Task: estimate the DFT (PBEsol) result for monoclinic double perovskite Sr2YbNbO6.
Answer: total magnetic moment per atom 0.10 Bohr magnetons per atom

Q: What does BLYP give for Na2Ti2Sb2O (I4/mmm) (remark: in its own antiferromagnetic order)?
A: The total magnetic moment per atom is 0.00 Bohr magnetons per atom.

Task: estimate the optB86b-vdW result for MoF5 (C2/m).
Answer: total magnetic moment per atom 0.00 Bohr magnetons per atom

Task: estimate the PBE0 result for NaYbS2 (R-3m) (remark: in its own antiferromagnetic order).
Answer: total magnetic moment per atom 0.00 Bohr magnetons per atom
As measured, it has a saturation moment per atom of 0.4 μB (in a saturating field, in the basal plane, high-field magnetization).

Task: estimate the r²SCAN+D3 result for α-samarium metal (R-3m) (remark: in its own antiferromagnetic order; 4f moments left out).
Answer: total magnetic moment per atom 0.00 Bohr magnetons per atom

Task: estimate the rVV10 result for β-manganese monoboride.
Answer: total magnetic moment per atom 0.87 Bohr magnetons per atom
In the lab, it shows a saturation moment per atom of 0.915 μB (FeB type).

Task: estimate the LAK result for Heusler Rh2MnGe (Fm-3m).
Answer: total magnetic moment per atom 1.26 Bohr magnetons per atom
When it is measured, the net moment is 1.16 μB/atom.

Q: What does BEEF-vdW give for pyrophanite (MnTiO3) (R-3) (remark: in its own antiferromagnetic order)?
A: The total magnetic moment per atom is 0.00 Bohr magnetons per atom.

Task: estimate the rVV10 result for tetragonal iron hemiboride.
Answer: total magnetic moment per atom 1.17 Bohr magnetons per atom
In the lab, it shows a saturation moment per atom of 1.27 μB (extrapolated to 0 K).

Task: estimate the vdW-DF-cx result for CrF3 (R-3c).
Answer: total magnetic moment per atom 0.75 Bohr magnetons per atom

Task: estimate the B3LYP result for EuPd2Si2 (I4/mmm) (remark: in its own antiferromagnetic order).
Answer: total magnetic moment per atom 0.00 Bohr magnetons per atom

Task: estimate the r²SCANh result for Mn15Si26 (I-42d) (remark: in its own antiferromagnetic order).
Answer: total magnetic moment per atom 0.00 Bohr magnetons per atom